Computed values

GW (G0W0@PBE) run on Pb4Ga4GeS12 (P-421c), +3.6% biaxial strain in the (001) plane finished: calculated smallest direct gap = 3.188 eV [experiment: unstrained Pb4Ga4GeS12 (P-421c): band gap 2.28 eV (optical absorption edge)]
rMS-RPBEl run on CuK2 (P6/mmm, #191) finished: electronic DOS in a window of about ±0.2 eV centered on the Fermi energy = 0.426 states/eV per atom, average Fermi velocity = 6.278 10⁵ m/s
vdW-DF-C09 run on HgZnSSe (P3m1, #156), (10-10)-plane biaxial strain: -3% finished: lowest optical phonon frequency at Γ (imaginary shown as negative) = 17.94 cm^-1
r2SCAN run on Cu2HgSnTe4 (Ama2) finished: ΔE vs. I-42m order = 12.40 meV atom⁻¹
PBEsol+DMFT run on InPdF6 (C2/m, #12) finished: largest paramagnetic-state d-shell local moment at long times = 0.891 Bohr magnetons, highest instantaneous on-site magnetic moment of the d electrons = 1.159 Bohr magnetons
r2SCAN run on Sn2AuPd3Sb6 (R-3, #148) finished: length of lattice vector a = 9.306 Å, c lattice constant = 11.38 Å, density = 8.659 g/cc, average distance from each atom to its closest neighbor = 2.696 Å
HSEsol run on Ga3AlSe2S2 (P3m1), +2.4% uniaxial strain along [1-100], other dimensions held finished: calculated energy gap = 2.0 eV
sX-LDA run on FeSc2CaSe6 (R-3, #148) finished: net magnetization = 0.5 μ_B/atom
SevenNet-0 (machine-learned potential) run on V4CdO10 (Amm2), +1.5% uniaxial strain along [001] finished: energy relative to the unstrained structure = 0.439 meV atom⁻¹, uniaxial stress (+ tensile, − compressive) = 0.603 GPa
optB88-vdW run on SnGa2BaO6 (P4/mmm, #123) finished: calculated energy gap = 0.0 eV
HSE06 run on GaSb2Se (R3m, #160) (remark: doubtful: it includes the strain energy of another functional's geometry) finished: E_form = -0.2 eV atom⁻¹
r2SCAN run on MoNi2Si2 (I4/mmm) finished: density = 7.279 g/cc, average distance from each atom to its closest neighbor = 2.328 Å, length of lattice vector a = 3.453 Å, c lattice constant = 10.31 Å, ⟨d⟩ from the Mo site to its 16 NNs = 2.903 Å
r2SCAN run on Ba2N6BrF (Pm, #6) finished: average electron effective mass = 0.94 m0
PBEsol run on ZnPb4Se5 (R-3m, #166) finished: E_form = -0.5 eV atom⁻¹
r2SCAN run on PbCaZnS3 (Cmcm) finished: E_form = -1.3 eV atom⁻¹
HSE06 run on NiTa7 (I4/mmm, #139) finished: electronic DOS in a window of about ±0.2 eV centered on the Fermi energy = 0.523 states/eV per atom